Simulation summary

GGA-PBEsol gives rosiaite-type SrSb₂O₆ a formation energy per atom of -2.02 eV atom⁻¹. PET-OMAD-S (machine-learned potential) gives monoclinic ordered Ta₀.₅Nb₀.₅P (No. 7) a formation energy per atom of -1.07 eV atom⁻¹. Experimentally, HfTiO4 (orthorhombic alpha-PbO2 type, disordered, Pbcn) has a formation enthalpy of -2034 kJ/mol, or -3.513 eV/atom (powder, 298 K, oxide-melt solution calorimetry with tabulated oxide enthalpies). DFT-LDA predicts that orthorhombic ordered Hf₀.₅Ti₀.₅O₂ (No. 47) (remark: doubtful: it includes the strain energy of another functional's geometry) has a formation energy per atom of -3.53 eV atom⁻¹. MACE-MPA-0 (machine-learned potential) predicts that monoclinic Hg₃SSeBr₂ (No. 5) has a formation energy per atom of -0.42 eV atom⁻¹. GGA-PBEsol gives monoclinic Pd₂Au₃ (No. 12) a formation energy per atom of -0.07 eV atom⁻¹. SevenNet-0 (machine-learned potential) predicts that a sheet of SrHfTe6 (Amm2) (1 layer) (remark: doubtful: it includes the strain energy of another functional's geometry) has a formation energy per atom of -0.69 eV atom⁻¹. GGA-PBEsol predicts that tetragonal TiNbRu₂ (No. 123) has a formation energy per atom of -0.47 eV atom⁻¹. GGA-PBE predicts that O3-NaCoO₂ (No. 166) (remark: doubtful: it includes the strain energy of another functional's geometry) has a formation energy per atom of -1.30 eV atom⁻¹. SevenNet-0 (machine-learned potential) predicts that trigonal Pt₄NiSi₅ (No. 156) has a formation energy per atom of -0.53 eV atom⁻¹. GGA-PBEsol gives hexagonal Ta₄NbVN₆ (No. 174) a formation energy per atom of -1.32 eV atom⁻¹. MACE-MPA-0 (machine-learned potential) gives hexagonal WCu₅ (No. 182) a formation energy per atom of 0.32 eV atom⁻¹. PBE+D3(BJ) gives ZrSnTe4 (P2/m) a formation energy per atom of -0.46 eV atom⁻¹. GGA-PBEsol gives K4ZnAsP (R3m) a formation energy per atom of -0.43 eV atom⁻¹. GGA-PBEsol gives an isolated sheet of Al₃BN₄ a formation energy per atom of -0.82 eV atom⁻¹. GGA-PBE predicts that rhombohedral GaAlNP (No. 160) has a formation energy per atom of -0.38 eV atom⁻¹. PW91 predicts that monoclinic LiCo₂S₂O₂ (No. 8) has a formation energy per atom of -0.97 eV atom⁻¹. PET-OMat-S (machine-learned potential) gives an isolated sheet of monoclinic TiSnS₂Se₂ (No. 12) (1L nanosheet) (remark: doubtful: it includes the strain energy of another functional's geometry) a formation energy per atom of -0.72 eV atom⁻¹. MACE-MPA-0+D3(BJ) (machine-learned potential) predicts that Hf4S5Se3 (Cm) has a formation energy per atom of -1.59 eV atom⁻¹. SCAN predicts that cubic Sc₆MgCdC₂ (No. 225) (remark: doubtful: it includes the strain energy of another functional's geometry) has a formation energy per atom of -0.51 eV atom⁻¹. GGA-PBEsol predicts that an isolated sheet of monoclinic Sn₂Pt₂S₇Se (No. 8) (1L nanosheet) (remark: doubtful: it includes the strain energy of another functional's geometry) has a formation energy per atom of -0.39 eV atom⁻¹. rev-vdW-DF2 predicts that monoclinic ordered PtS₀.₅Se₁.₅ (No. 10) has a formation energy per atom of -0.40 eV atom⁻¹. GGA-PBE predicts that monoclinic Y₂ScIn₃N₆ (No. 6) has a formation energy per atom of -0.70 eV atom⁻¹. PET-OMat-S+D3(BJ) (machine-learned potential) gives Sc6In2GaN9 (P-31m) a formation energy per atom of -1.38 eV atom⁻¹. PW91 predicts that Sr4Hf4Pb4BiAs (P1) (remark: doubtful: it includes the strain energy of another functional's geometry) has a formation energy per atom of -0.36 eV atom⁻¹. r²SCAN gives monoclinic AlIn₅P₂As₃Sb (No. 8) a formation energy per atom of -0.36 eV atom⁻¹. GGA-PBEsol predicts that orthorhombic NbVB₄ (No. 71) has a formation energy per atom of -0.76 eV atom⁻¹. rev-vdW-DF2 predicts that monoclinic SnGeSb₄Te₈ (No. 12) has a formation energy per atom of -0.15 eV atom⁻¹. GGA-PBE gives AlCo3 (Pm-3m) a formation energy per atom of -0.17 eV atom⁻¹. r²SCAN predicts that BaPbO3 (Imma) has a formation energy per atom of -1.96 eV atom⁻¹. GGA-PBEsol gives rhombohedral CdAl₂SO₃ (No. 166) a formation energy per atom of -1.97 eV atom⁻¹. Experimentally, MgGeO3 (phase not stated) has a formation enthalpy of -1208.3 kJ/mol (298 K). GGA-PBEsol predicts that monoclinic MgGeO₃ (No. 12) has a formation energy per atom of -2.25 eV atom⁻¹. GGA-PBEsol predicts that rhombohedral YLuSe₂F₂ (No. 166) (remark: doubtful: it includes the strain energy of another functional's geometry) has a formation energy per atom of -2.85 eV atom⁻¹.